Simulation summary

ordered Sc₀.₅Ga₀.₅N in No. 166
functional: r2SCAN meta-GGA
density: 5.675 g/cm³
mean distance to the nearest neighbour: 2.171 Å
lattice constant a: 3.119 Å
lattice constant c: 14.87 Å
mean distance from the Sc site to its 6 nearest neighbours: 2.217 Å

CuAu-ordered CuInS₂ in No. 115, -1.6% biaxial strain in the (001) plane
functional: HSE06 hybrid DFT
calculated smallest direct gap: 1.294 eV
median energy of the optical transitions: 6.541 eV
energy relative to the unstrained cell: 3.243 meV/atom
mean in-plane stress, positive in tension: -1.397 GPa
lab value: unstrained CuInS2 (I-42d): band gap = 1.5 eV (optical absorption and thermoreflectance)

AgZn2GaO4 in I-42m
functional: HSE06 hybrid DFT
volume: 12.8 Å³ per atom

Sc₂AlCo₃ in No. 166, on the lattice of Sc2FeCo3
functional: r2SCAN meta-GGA
density of states within about 0.2 eV of the Fermi level: 1.258 states/eV per atom
shear modulus (Hill average): 54.16 GPa
Young's modulus (Hill average): 145.2 GPa
elastic constant C11: 253.9 GPa
elastic constant C12: 106.6 GPa
elastic constant C13: 108.4 GPa

Zr₆CN₅ in No. 12, -2% uniaxial strain along [010]
functional: vdW-DF2
density of states within about 0.4 eV of the Fermi level: 0.314 states/eV per atom
energy relative to the unstrained cell: 5.528 meV/atom
uniaxial stress, positive in tension: -6.823 GPa

Y₂Sc₂BiSe₃ in No. 65, on the lattice of Y2Sc2BiTe3
functional: HSE06 hybrid DFT
calculated band gap: 0.00 eV

ordered Hf₀.₂₅Ti₀.₇₅Se₂ in No. 12, -0.75% biaxial strain in the (001) plane
functional: r2SCAN meta-GGA
lattice constant a: 11.50 Å
lattice constant b: 7.212 Å
lattice constant c: 6.506 Å
density: 5.869 g/cm³
mean distance to the nearest neighbour: 2.518 Å
shortest distance from Se to its first shell of neighbours: 2.509 Å

IrPd₂ in No. 139, at 4 GPa
functional: mTASK
density of states within about 0.2 eV of the Fermi level: 1.602 states/eV per atom
mean Fermi velocity: 3.535 10⁵ m/s